vdW-DF-C09 predicts that Pt3Ni3Sn2 (space group P-4m2) (remark: doubtful) has a density of states N(E) averaged over approximately E_F ± 0.2 eV of 0.402 states/eV per atom. DFT (PBEsol) predicts that Cs3ZnCl5 (space group I4/mcm) has a unit-cell edge length a of 9.131 Å, a lattice parameter c of 14.35 Å, a ρ_calc of 3.562 g cm⁻³ and an average nearest-neighbor distance of 2.783 Å. As measured, it has a = 9.242, c = 14.493 Å (292 K, diffraction).